First-principles data

LAK gives a (001) film of SrTe (about 13 Å thick, with Ba for the outermost Sr) a CBM depth below vacuum of 2.17 eV.
PBE predicts that the (11-20) CdSiN2 surface (space group R3m) (film thickness 4.8 Å) has a specific surface energy of 0.66 J m-2.
PBEsol predicts that a film, in (100) orientation, of RuO2 (≈9 Å thick, O → Se substitution at the outermost O sites) has a mean nearest-neighbour distance of 1.998 Å, a thickness t measured between outermost atomic centres of 10.37 Å and a nearest-neighbour distance from a substitution site to the rest of the slab of 2.405 Å.
HSE06@PBE predicts that a two-dimensional crystal of SiP (space group C2/m) (2 monolayers) has a CBM depth below vacuum of 3.70 eV.
PET-OMat-S (machine-learned potential) gives In2AlBP4 (space group Cm) an enthalpy of formation of -0.13 eV per atom.
HSE06+D3(BJ) predicts that ordered InTe0.25Se0.5S0.25 (space group Pm) (remark: doubtful: it includes the strain energy of another functional's geometry) has a mixing enthalpy with respect to Pm In4Se3S and Pm In4Te3S of 9.627 meV/atom.
MACE-MPA-0 (machine-learned potential) gives SrCaCl4 (space group R-3m) a volume per atom of 27.4 A^3/atom.
PBE predicts that a film, in (11-20) orientation, of MgTe (≈9 Å thick, Te → Se substitution at the outermost Te sites) has an ionisation energy of 6.06 eV.
PET-OMat-S (machine-learned potential) predicts that Sb substituting for As (site 5 of 6) in Ga5Al2PAs6 (space group Cm) (1 in 18) has an energy of substitution of 0.61 eV.
r2SCAN gives the (110) YScN2 surface (space group P4/mmm) (film thickness 9.4 Å) an ionisation energy of 3.23 eV.
PBE predicts that neutral interstitial C (C_i) in Zr3NbC4 (space group R-3m) (32-atom host supercell, chemical potentials taken from the elemental phases) (remark: doubtful: it includes the strain energy of another functional's geometry) has a ΔEf of 4.15 eV.
PBEsol gives Ag substituting for Cu in CuCr2Se4 (space group I41/amd) (1 in 4) an energy of substitution of 0.50 eV.
r2SCAN gives an In atom occupying a Sn lattice site (In_Sn) in ordered Sn0.5Si1.5GeC (space group P3m1) (1 out of 4) an energy of substitution of -0.50 eV.
PET-OMat-S (machine-learned potential) predicts that Sc2InN3 (space group C2/m) has a volume per atom of 12.0 A^3/atom.
optB86b-vdW gives CsRb2TaO8 (space group I-42m) a volume per atom of 17.4 A^3/atom.
PBEsol gives a Ge atom occupying a Sc lattice site (Ge_Sc) in ScAl3O6 (space group R3) (1 out of 4) a calculated widest DOS gap near the Fermi level EF of 2.924 eV and a calculated HOMO-LUMO gap of 0.162 eV.
PBE predicts that a neutral As-on-Al antisite in Ti2Pt2AlAs (space group Pmn21) (24-atom cell) (remark: doubtful: the average over energy may be far from the value at the Fermi level itself, and can even change the other way) has a mean density of states in a window of roughly ±0.4 eV centred on EF of 0.577 states/eV per atom.
r2SCAN gives a neutral Se vacancy (V_Se) (site 1 of 2) in Cd3S2Se (space group Cm) (36-atom host supercell, chemical potentials taken from the elemental phases) (remark: doubtful: it includes the strain energy of another functional's geometry) a ΔEf of 2.62 eV.
PBE gives a Br atom occupying a Se lattice site (Br_Se) in a sheet of NbSSe (x_Br = 8.33%) a mean density of states in a window of roughly ±0.4 eV centred on EF of 0.605 states/eV per atom.
r2SCAN predicts that the (10-10) surface of Ti2CN (space group P-3m1) (5.2 Å film) has a calculated energy band gap of 0.00 eV.
EAM (force field) predicts that the (100) Pt3Pd2 surface (space group C2/m) (film thickness 8.0 Å) has a specific surface energy of 2.07 J m-2.
r2SCAN+D3(BJ)-ATM predicts that a P atom occupying a S lattice site (P_S) (next to 3 Zr) in ZrMoS4 (space group P-6m2) ((0001)-oriented, in-plane biaxial strain of -1.6%, 1 of 16 sites doped) has an energy of substitution of 2.78 eV.
MACE-MPA-0 (machine-learned potential) gives L12 TiPd3 an enthalpy of formation of -0.64 eV per atom. When TiPd3 (P63/mmc) is measured, the formation enthalpy is -260 kJ/mol (powder, direct synthesis calorimetry).
PBE gives the (010) WTiO4 surface (space group Cmmm) (film thickness 6.9 Å) a work function Φ of 5.12 eV.